* SiO2 [P6222], -0.75% biaxial strain in the (10-10) plane: PBE+D3(BJ) volume 14 Å³/atom; vs lab value: unstrained SiO2 (P6222): volume 13.23 Å³/atom (diffraction)
* NiAs [Fm-3m, no. 225]: revPBE density of states within about 0.2 eV of the Fermi level 0.683 states/eV per atom, energy relative to the P63/mmc structure 294.7 meV/atom
* ScGe2SbSe5 [P3m1, no. 156]: rev-vdW-DF2 energy of formation -0.7 eV/atom
* FePd [P-6m2, no. 187]: GGA-PBE volume 14 Å³/atom
* Mg6S5Se [P3m1]: DFT-LDA volume 22 Å³/atom
* Fe [Im-3m, no. 229], started as Fmmm: DFT-LDA bulk modulus 254 GPa; vs lab value: bulk modulus 169.8 GPa (bcc)
* LiAuCuTl [F-43m, no. 216]: vdW-DF-C09 density of states within about 0.2 eV of the Fermi level 0.267 states/eV per atom, mean Fermi velocity 11.94 10⁵ m/s
* Zn2HfSnO6 [R3, no. 146], +1.6% biaxial strain in the (10-10) plane, other dimensions held: HSE06@PBE calculated smallest direct gap 4.119 eV